Calculated properties

According to HSE06@PBE, the (10-10) surface of BaCl2 [P-62m] (20.8 Å film) has an electron affinity of 1.88 eV. Experimentally, SnSe (orthorhombic (GeS-type, Pnma)) has an ionisation energy of 4.92 eV ((100) face, XPS secondary cut-off). At the HSE06@PBE level, a sheet of alpha-SnSe [Pnma] (3 layers) shows an ionization potential of 4.62 eV. When ZnO (P63mc) is measured, the volume is 11.90 Å³/atom (298 K, diffraction). According to MACE-MPA-0+D3(BJ) (machine-learned potential), wurtzite ZnO [P6_3mc, hexagonal] has a volume of 12.2 Å³ per atom. At the r²SCAN level, Ga substituting for Si (next to 4 C) in Si2CGe [P3m1] (6.25% Ga) (remark: doubtful) shows a density of states within about 0.4 eV of the Fermi level of 0.081 states/eV per atom. At the BLYP level, the neutral Mo vacancy (V_{Mo}) in Ba1 Mo6 S8 [R-3, rhombohedral] (30-atom supercell) (remark: doubtful: the average over energy may be far from the value at the Fermi level itself, and can even change the other way) shows a density of states within about 0.4 eV of the Fermi level of 0.457 states/eV per atom. At the RPBE level, the Co1 Cu1 (10-10) surface [P6_3/mmc, hexagonal] (film thickness 8.5 Å) shows a density of states within about 0.2 eV of the Fermi level of 0.912 states/eV per atom, a spin polarisation near the Fermi level of -64.93 % and a largest spin moment on one atom of 1.681 μB. At the WC level, the (110) surface of PdAsSe [P213] (12.9 Å film) (remark: doubtful: it includes the strain energy of another functional's geometry) shows a surface energy of 0.90 J/m². According to SevenNet-0 (machine-learned potential), substitutional W on the Cr site (W_{Cr}) in cubic CrN (substituted fraction x = 1/16) (remark: not the ground state) has a substitution energy of 0.29 eV. According to GGA-PBEsol, a neutral Sc antisite on the Al site (Sc_{Al}) in Al1 N4 Sc3 [R-3m, rhombohedral] (pure-element reservoirs, 32-atom supercell) has a defect formation energy of -1.26 eV. At the WC level, rock-salt InN shows a density of states within about 0.4 eV of the Fermi level of 0.211 states/eV per atom. According to GGA-PBE, the Se1 Ti1 (100) surface [Pnma, orthorhombic] (film thickness 12.8 Å) (remark: doubtful: it includes the strain energy of another functional's geometry) has a surface energy of 1.47 J/m². According to GGA-PBEsol, Fe substituting for Hf in Ba3ZrHf2O9 [P4/mmm] (1 in 4) (remark: doubtful: the moment doesn't fit the electron count, so bands are partly filled on this k-mesh) has a net spin moment of the cell of 3.838 μB and a largest spin moment on one atom of 2.856 μB.